compound, symmetry, case, method, calculated electronic band gap [eV], experiment
rhombohedral Hf3S3Se2Te, #146, -, HSE06+D3(BJ), 0.87, -
rhombohedral InMg2NbO6, #146, -, HISS, 5.89, -
rhombohedral AsBaO3, #160, -, RS-DDH, 3.84, -
rhombohedral Ag5W, #155, -, HISS, 0.00, -
CsRbSn2O3, R-3m, -, DFT-HSE06, 1.80, -
rhombohedral InO3V, #148, -, DFT-r2SCAN, 0.37, -
α-Bi2O5Se, -, +1.6% [001] uniaxial strain, r2SCAN+D3(BJ)-ATM, 3.37, -
rhombohedral GeMg3N3, #148, -, M11, 7.17, -
rhombohedral AlGaNP, #160, 2 GPa, DFT-HSE06, 0.00, -
orthorhombic Al4As2InP3, #44, -2.4% equibiaxial strain in (001), TASK, 2.22, -
monoclinic AlGa4InNP5, #8, -, LC-ωPBE+SOC, 5.48, -
trigonal ordered In0.5Al0.5P, #156, +3% equibiaxial strain in (0001), DD-RSH-CAM, 2.02, "In0.5Al0.5P (zincblende random alloy, F-43m): smallest direct gap = 2.6 eV (film, low-temperature optical absorption)"
trigonal AlSc3Zn2, #164, -, WC, 0.00, -
tetragonal F6Fr3Y, #87, -, r2SCAN+D3(BJ), 6.34, -
Y2H2SeS3, Pm, +1.5% uniaxial strain along [010], DD-r2SCANH, 3.67, -
tetragonal CaZn4, #139, -, DFT-HSE06, 0.00, -
orthorhombic ordered Ga0.5Al0.5Sb, #25, -, DFT-PBEsol, 0.62, -
HfZrTiS6, Cm, -, HSE06+D3(BJ), 1.02, -
trigonal Mo3S4Te4Ti, #156, -0.5% [11-20] uniaxial strain, HSE06+D3(BJ), 0.00, -
rhombohedral Al3In2P4Sb, #160, +2% equibiaxial strain in (11-20), r2SCAN+D3(BJ), 0.68, -
Ta2Ru2NiCo3, C2/m, -, DFT-HSE06, 0.00, -
TlGaF6, R-3, -, DFT-HSE06, 4.95, -
orthorhombic ordered In0.75Ga0.25P, #38, -, DFT-HSE06, 1.60, "In0.75Ga0.25P (P63mc): band gap = 1.6 eV (nanostructure, 10 K, photoluminescence assigned to band-to-band emission)"
monoclinic AcNaSe2Sr2Te2, #10, -, DSH, 2.60, -